DFT results

HSE06 hybrid DFT gives Rb6H4ClF in C2/m (remark: doubtful) a hole effective mass m_h* harmonically averaged over directions of 2.779 m₀.

DFT-LDA gives Pt3Ti2S3Se7 in P3m1 (strained +5.4% in shear between [11-20] and [1-100]) a calculated energy gap of 0.00 eV.

rev-vdW-DF2 gives MgTeMoO6 in P21212 (ε_biax = +3% in the (001) plane) a calculated energy gap of 2.95 eV.

EAM (force field) predicts that AlCuAg2 in P4/mmm has a V/N of 15.8 Å³/atom.

PET-MAD-S 1.6 (machine-learned potential) predicts that IrMoNb2 in P4/mmm has a Hill shear modulus of 64.40 GPa, a Hill Young's modulus E_H of 173.4 GPa, a single-crystal elastic constant C11 of 274.9 GPa, a single-crystal elastic constant C12 of 163.5 GPa, a single-crystal elastic constant C13 of 133.2 GPa and a single-crystal elastic constant C33 of 280.8 GPa.

GGA-PBEsol predicts that GeSi8C in R3m has an elastic-constant Debye temperature T_D of 564.4 K.

r2SCAN meta-GGA predicts that AlGa4BAs4Sb2 in Cm has a unit cell dimension a of 6.965 angstrom, a b-axis length of 12.01 angstrom, a lattice parameter c of 6.963 angstrom, a crystal density of 5.187 g/cc, an average distance from each atom to its closest neighbor of 2.336 angstrom and an angle between the a and c axes of the conventional cell of 109.1 deg.

MACE-MPA-0 (machine-learned potential) predicts that Fe3PuB2 in P6/mmm has a single-crystal elastic constant C44 of 134.2 GPa, a Poisson's ratio (Voigt–Reuss–Hill average) of 0.301, a speed of sound (longitudinal, polycrystalline) of 5.839 km/s, a speed of sound (shear waves, polycrystal) of 3.113 km/s and an elastic-constant Debye temperature T_D of 464.5 K.

HISS gives Mo2Nb4Si3Ge in Cm a calculated energy gap of 0.00 eV.

HSEsol gives K3AlF6 in Fm-3m (+2% biaxial strain in the (001) plane, other dimensions held) a calculated min. direct gap of 8.213 eV.

AM05 gives La2OSeF2 in R-3m (P = 8 GPa) a calculated energy gap of 2.88 eV.

SevenNet-l3i5 (machine-learned potential) predicts that HfTiCoIn in P4mm (+2% uniaxial strain along [110]) has a V/N of 17.7 Å³/atom.

As measured, YS (Fm-3m) has a volume of 20.65 Å³/atom (diffraction). GGA-PBEsol predicts that B1 yttrium monosulfide has a V/N of 20.3 Å³/atom.

GFN1-xTB (tight binding) gives Ga6PAs5 in Cm (ε_biax = -1% in the (010) plane) a V/N of 23.5 Å³/atom.

r²SCAN-L gives Ir2Nb in Fd-3m a heat of formation of -0.22 eV atom⁻¹.

DD-RSH-CAM gives TlZnN3O6 in R3 (in the unit cell of CdTlN3O6) a calculated energy gap of 6.21 eV.

HSE06 hybrid DFT predicts that Pd5S in C2/m has a min. optical phonon freq. at Γ (imag. as negative) of -141.0 1/cm.

rev-vdW-DF2 predicts that ZrHf4S6Se4 in P3m1 (P = 1 GPa) has a hole effective mass m_h* harmonically averaged over directions of 0.304 m₀.

DFT-LDA gives CoTeCl in C2/m a V/N of 20.0 Å³/atom.

r2SCAN meta-GGA predicts that WMoIr2Co4 in Amm2 (+0.5% biaxial strain in the (001) plane) has a DOS within ~0.2 eV of E_F of 0.505 states/eV per atom, a spin polarization around the Fermi energy of 12.10 % and a largest local spin magnetic moment μ_spin of 1.192 μB.

PET-OMat-S (machine-learned potential) predicts that Ba2In7Sn in P-4m2 has a V/N of 31.7 Å³/atom.

PET-OMAD-S (machine-learned potential) predicts that PbHgBeSe4 in I-4 (remark: without LO-TO splitting) has a highest Γ-point phonon frequency of 493 1/cm.

HISS gives hafnium nitride in P63/mmc (-1.5% [0001] uniaxial strain) a DOS within ~0.2 eV of E_F of 0.180 states/eV per atom, a strain energy of 4.914 meV per atom and a σ_uniaxial (tensile > 0) of -9.330 GPa.

GGA-PBEsol predicts that In2Cu2MgS5 in P1 (Cm configuration) (remark: doubtful: the gap is so narrow that the bands may be crossed or inverted) has a calculated energy gap of 0.11 eV.

r2SCAN meta-GGA gives GdHgAsO in P4/nmm a heat of formation of -1.71 eV atom⁻¹.

HSE06 hybrid DFT predicts that ZnPbS2 in I-42d has an electron effective mass m* of 0.51 m₀.

r2SCAN meta-GGA gives LiNaRb4B2P4 in Cm a threshold energy for strong absorption (10 per micrometer) of 2.570 eV, a reflectance R at λ = 589 nm of 20.44 %, a refractive index at 589 nm of 2.650, an extinction coefficient k at 589 nm of 0.000, a refractive index at 193 nm of 1.653 and an extinction coefficient k at 193 nm of 1.037.

GGA-PBEsol predicts that Mg3HfTi2Ag6 in Cmmm has a DOS within ~0.4 eV of E_F of 0.716 states/eV per atom, a spin polarization around the Fermi energy of 4.93 % and a largest local spin magnetic moment μ_spin of 0.768 μB.

r2SCAN meta-GGA gives Ti4Si2CN in P-3m1 a DOS within ~0.2 eV of E_F of 0.374 states/eV per atom, a Hill shear modulus of 127.1 GPa, a Hill Young's modulus E_H of 309.4 GPa, a single-crystal elastic constant C11 of 313.6 GPa, a single-crystal elastic constant C12 of 93.52 GPa and a single-crystal elastic constant C13 of 119.2 GPa.

MACE-MPA-0 (machine-learned potential) gives SnHf3 in Pm-3m a V/N of 21.7 Å³/atom.

r2SCAN meta-GGA predicts that HgInLaS3 in Cmcm (+1% axial strain along [100] at fixed cross-section) has an electron effective mass m* of 0.56 m₀.

LDA (VWN) gives Al3Ru4Ti in P4/mmm a calculated energy gap of 0.00 eV.